{"formula": "NpSO5", "case": "isolated sheet", "xc": "DFT (PBEsol)", "unit cell dimension a [Å]": 4.272, "lattice constant b [Å]": 9.364, "average nearest-neighbor distance [Å]": 1.637, "thickness between the outermost atoms [Å]": 3.257, "shortest bond length from O to its first coordination sphere [Å]": 1.550, "longest O–X distance (X = first-shell neighbor) [Å]": 1.750}
{"formula": "Ag12Zn3Sn", "sg": "P4/mmm", "xc": "DFT (PBEsol)", "unit cell dimension a [Å]": 4.147, "c [Å]": 15.28, "ρ [g/cm³]": 10.17, "average nearest-neighbor distance [Å]": 2.800}
{"formula": "BaPdRhGe2", "sg": "F222", "xc": "r2SCAN meta-GGA", "unit cell dimension a [Å]": 6.298, "lattice constant b [Å]": 11.93, "c [Å]": 17.57, "ρ [g/cm³]": 7.423, "average nearest-neighbor distance [Å]": 2.643, "shortest bond length from Pd to its first coordination sphere [Å]": 2.478}
{"formula": "Zr2Ti2Ru3N7", "sg": "R3m", "case": "(0001) plane strained biaxially by -1%", "xc": "r2SCAN meta-GGA", "unit cell dimension a [Å]": 3.155, "c [Å]": 50.00, "ρ [g/cm³]": 7.852, "average nearest-neighbor distance [Å]": 2.109, "shortest bond length from Ti to its first coordination sphere [Å]": 2.015, "longest Ti–X distance (X = first-shell neighbor) [Å]": 2.288}
{"formula": "Fe4Co3Pt", "sg": "I4/mmm", "xc": "DFT (PBEsol)", "unit cell dimension a [Å]": 3.822, "c [Å]": 12.74, "ρ [g/cm³]": 10.62, "average nearest-neighbor distance [Å]": 2.444}
{"formula": "Fe6GaTl", "sg": "P4/mmm", "case": "(001) plane strained biaxially by +0.75%", "xc": "DFT (PBEsol)", "unit cell dimension a [Å]": 3.771, "c [Å]": 7.132, "ρ [g/cm³]": 9.975, "average nearest-neighbor distance [Å]": 2.550, "shortest bond length from Tl to its first coordination sphere [Å]": 2.666, "longest Tl–X distance (X = first-shell neighbor) [Å]": 2.681}
{"formula": "WMn4Al", "sg": "F-43m", "xc": "DFT (PBEsol)", "unit cell dimension a [Å]": 6.573, "ρ [g/cm³]": 10.07, "average nearest-neighbor distance [Å]": 2.442}
{"formula": "C6H2B2Cl2O4", "sg": "P-1", "case": "pressure: 6 GPa", "lab value": "C6H2B2Cl2O4 (P-1): a = 4.411, b = 6.761, c = 7.515 Å (100 K, diffraction, on the paper's own axes)", "xc": "HSE06+D3", "unit cell dimension a [Å]": 4.032, "lattice constant b [Å]": 6.384, "c [Å]": 6.955, "ρ [g/cm³]": 2.311, "average nearest-neighbor distance [Å]": 1.338, "shortest bond length from C to its first coordination sphere [Å]": 1.071}
{"formula": "C24H18NPS", "sg": "P-1", "case": "pressure: 2 GPa", "lab value": "C24H18NPS (P-1): a = 9.731, b = 9.785, c = 11.128 Å (single crystal, 293 K, single-crystal X-ray diffraction, on the paper's own axes)", "xc": "rVV10", "unit cell dimension a [Å]": 9.319, "lattice constant b [Å]": 9.254, "c [Å]": 10.55, "ρ [g/cm³]": 1.541, "average nearest-neighbor distance [Å]": 1.170, "shortest bond length from N to its first coordination sphere [Å]": 1.417}
{"formula": "C10H10O4S2", "sg": "P-1", "case": "at 2 GPa", "lab value": "C10H10O4S2 (P-1): a = 5.563, b = 6.931, c = 7.617 Å (single crystal, 296 K, single-crystal X-ray diffraction, on the paper's own axes)", "xc": "HSE06+D3", "unit cell dimension a [Å]": 5.207, "lattice constant b [Å]": 6.639, "c [Å]": 7.237, "ρ [g/cm³]": 1.830, "average nearest-neighbor distance [Å]": 1.171, "shortest bond length from H to its first coordination sphere [Å]": 1.017}
{"formula": "CaSc2O4", "sg": "Pnma", "case": "at 5 GPa", "lab value": "CaSc2O4 (Pnma): a = 9.65, b = 3.16, c = 11.2 Å (diffraction, on the paper's own axes); CaSc2O4 (Pnma) at ambient pressure: density = 3.89 g/cm³", "xc": "r2SCAN meta-GGA", "unit cell dimension a [Å]": 9.336, "lattice constant b [Å]": 3.123, "c [Å]": 11.03, "ρ [g/cm³]": 4.006, "average nearest-neighbor distance [Å]": 2.127, "shortest bond length from O to its first coordination sphere [Å]": 2.048}
{"formula": "Sc2Nb2Fe2SiGe3", "sg": "Cm", "case": "(100) plane strained biaxially by -1.5%", "xc": "r2SCAN meta-GGA", "unit cell dimension a [Å]": 10.00, "lattice constant b [Å]": 3.755, "c [Å]": 9.282, "ρ [g/cm³]": 6.777, "average nearest-neighbor distance [Å]": 2.434, "shortest bond length from Si to its first coordination sphere [Å]": 2.226}